DFT results

Q: What does rVV10 give for rhombohedral Si4C3Ge (No. 160)?
A: The density of states within about 0.2 eV of the Fermi level is 0.230 states/eV per atom.

Q: What does HSE06@PBE give for rhombohedral Li2TaNbO6 (No. 148) (+1% uniaxial strain along [1-100])?
A: The calculated smallest direct gap is 4.899 eV.

Q: What does PET-MAD-S 1.6 (machine-learned potential) give for orthorhombic TaWMoN3 (No. 38)?
A: The bulk modulus is 284 GPa.

Task: estimate the DFT-r2SCAN result for trigonal tin dioxide (SnO2) (No. 154).
Answer: calculated smallest direct gap 2.343 eV
As measured, SnO2 (rutile, P42/mnm) has a band gap of 3.8 eV (powder, UV-vis-NIR diffuse reflectance).

Q: What does optB88-vdW give for trigonal HgCd3S3Se (No. 156) (remark: without LO-TO splitting)?
A: The top optical phonon is 275 cm-1.

Q: What does rev-vdW-DF2 give for InBr (Cmcm) (+1% uniaxial strain along [100])?
A: The lowest optical phonon at the zone centre (negative if imaginary) is 23.02 cm⁻¹.

Q: What does DFT-PBE give for FeB-type hafnium monosilicide (No. 62) (remark: doubtful: it includes the strain energy of another functional's geometry)?
A: The energy of formation is -0.80 eV/atom.
In experiments on HfSi (Pnma), the formation enthalpy is -142 kJ/mol, or -0.737 eV/atom (298 K).

Task: estimate the WC result for monoclinic Pd3Fe (No. 12).
Answer: net moment 1.00 μB/atom
Measurements on Pd3Fe (Pm-3m) find a saturation moment per atom of 1.1 μB (magnetic induction).

Task: estimate the DFT-PBEsol result for trigonal GaB2N2P (No. 156).
Answer: elastic constant C13 83.65 GPa, elastic constant C33 530.1 GPa, elastic constant C44 131.0 GPa, Poisson's ratio (Hill average) 0.253, Vickers hardness (empirical estimate) 18.71 GPa and longitudinal speed of sound in a polycrystal 9.328 km/s

Task: estimate the DFT-PBEsol result for orthorhombic TiW (No. 65) (+3% biaxial strain in the (010) plane).
Answer: density of states within about 0.2 eV of the Fermi level 1.533 states/eV per atom and mean Fermi velocity 3.723 10⁵ m/s

Q: What does DFT-r2SCAN give for cubic SnSiO4 (No. 216) (remark: doubtful: it includes the strain energy of another functional's geometry)?
A: The energy of formation is -2.18 eV/atom.

Task: estimate the PET-MAD-S 1.6 (machine-learned potential) result for hexagonal KCo2In9 (No. 191) (remark: without LO-TO splitting).
Answer: top optical phonon 263 cm-1

Q: What does DFT-PBEsol give for tetragonal Al2SbAs (No. 115)?
A: The energy of formation is -0.24 eV/atom.

Q: What does PET-MAD-S 1.6 (machine-learned potential) give for GaAlN2 (Pm) (+1.2% biaxial strain in the (010) plane)?
A: The energy relative to the unstrained cell is 3.945 meV/atom and the mean in-plane stress, positive in tension is 4.782 GPa.

Q: What does rev-vdW-DF2 give for Ge2OF2 (C2/m) (-0.5% biaxial strain in the (001) plane)?
A: The energy relative to the unstrained cell is 0.259 meV/atom and the mean in-plane stress, positive in tension is -0.137 GPa.

Q: What does DFT-PBEsol give for orthorhombic Sr2SnTiO6 (No. 38)?
A: The energy of formation is -2.69 eV/atom.